Computed values

* CsIO₃ (#31): GW (G0W0@HSE06) calculated energy band gap 5.4 eV [lab value: CsIO3 (R3m): band gap 4.2 eV (powder)]
* Cs2OsO2F4 (C2/m), (010) surface, 6.3 Å film: HSE06 hybrid DFT mean nearest-neighbor separation 2.085 Å, film thickness (nucleus to nucleus) 5.444 Å, shortest interatomic distance 1.723 Å
* Co₄Ni₁₅Pt (#123): r2SCAN meta-GGA mean density of states in a window of roughly ±0.4 eV centred on EF 1.083 states/eV per atom, spin polarization near EF -72.71 %, largest local spin magnetic moment μ_spin 2.052 μ_B
* Ca5Ag (P4/mmm), (110) surface, 10.6 Å film: PET-OMAD-S (machine-learned potential) surface formation energy 0.5 J m⁻²
* Ti2Pt2S3Se5 (Pm): GFN1-xTB (tight binding) mean density of states in a window of roughly ±0.4 eV centred on EF 0.986 states/eV per atom
* S₃Sr(100) surface (#113), 16.6 Å thick layer: DFT-LDA electron affinity 4.1 eV
* In₂Pt₃ (#194), Tl-on-In substitution (Tl_In) (site 2 of 3), substituted fraction x = 1/16: r²SCAN+SOC (remark: doubtful) mean density of states in a window of roughly ±0.4 eV centred on EF 0.242 states/eV per atom
* GaIr₂Ni₅(110) surface (#69), 10.4 Å thick layer: vdW-DF2 work function φ 5.4 eV
* FeGe₂NaO₆ pyroxene(001) surface, 5.3 Å thick layer: WC (remark: not the ground state) E_vac − E_VBM 6.3 eV
* SrHg2InSb (C2/m): LDA (VWN) mean density of states in a window of roughly ±0.4 eV centred on EF 0.301 states/eV per atom
* HfTe₆Ti₂, neutral Hf on the Ti site (Hf_Ti) in a sheet, cell size N_atoms = 36: r2SCAN meta-GGA thickness d from the bottommost to the topmost atom 3.504 Å, average nearest-neighbor outward relaxation at the defect site 0.076 Å, largest displacement magnitude among host-lattice atoms 0.078 Å
* Au₃Sb₂Sn (#139), Ga-on-Sn substitution (Ga_Sn), substituted fraction x = 1/5: DFT (PBEsol) mean density of states in a window of roughly ±0.4 eV centred on EF 0.444 states/eV per atom
* Mo2AlC (R3m), B substituting for C, 25% B: DFT (PBEsol) mean density of states in a window of roughly ±0.4 eV centred on EF 0.548 states/eV per atom
* NbZr₂, (100)-oriented slab, approx. thickness 8 Å, V instead of the outermost Nb: HSE06 hybrid DFT calculated energy band gap 0.0 eV
* Ru₆SiV₅ (#65), neutral vacant vanadium site (Va_V) (next to 8 Ru and 6 V), cell size N_atoms = 36: DFT-LDA mean density of states in a window of roughly ±0.4 eV centred on EF 0.948 states/eV per atom
* Nb3B4 (Immm), (100) surface, 4.7 Å film: r2SCAN meta-GGA calculated energy band gap 0.0 eV [lab value: bulk Nb3B4 (Immm): band gap 0 eV (metallic, no gap)]
* AgBaI₃(001) surface (#12), 20.3 Å thick layer: DFT (PBEsol) surface formation energy 0.2 J m⁻²
* LiYS2 (R-3m): HSE06 hybrid DFT B0 51 GPa
* ordered Zr₀.₅Ti₀.₅Se₂ (#10): rVV10 a-axis length 6.108 Å, lattice parameter b 3.706 Å, unit-cell edge length c 6.426 Å
* AsTeU(100) surface (#129), 6.1 Å thick layer: DFT-LDA net magnetization 0.8 μ_B/atom
* CsFeI4 (P21/c), Te substituting for I (site 4 of 4), 1 in 16: r2SCAN meta-GGA (remark: not the ground state) a-axis length 7.500 Å, lattice parameter b 18.70 Å, unit-cell edge length c 8.344 Å, avg. dopant–NN distance 2.505 Å, relative change in mean atomic volume 0.270 %
* BaTiH4 (R-3m), (11-20) surface, 5.2 Å film: PET-OMat-S (machine-learned potential) surface formation energy 0.1 J m⁻²
* CoCr₂GaO₆ (#146), Ge-on-Co substitution (Ge_Co), substituted fraction x = 1/4: DFT (PBEsol) total spin magnetic moment of the cell 25 μ_B, largest local spin magnetic moment μ_spin 2.473 μ_B
* Al₇RhRu₆ (#123), Mn-on-Ru substitution (Mn_Ru) (site 3 of 3), 16.7% Mn doping: optB88-vdW mean density of states in a window of roughly ±0.4 eV centred on EF 0.675 states/eV per atom, spin polarization near EF -11.74 %, total spin magnetic moment of the cell 2.091 μ_B, largest local spin magnetic moment μ_spin 2.113 μ_B